DFT results

Crystal & Space group & Case & measured & Functional & c-axis lattice thermal conductivity at 300 K from the Boltzmann transport equation with r2SCAN [W/(m·K)] \\
\hline
rhombohedral LaAlO3 & R-3c & temperature: 300 & thermal conductivity 11.5 W/(m K) (295 K, dc heated bar) & r²SCAN & 11.48 \\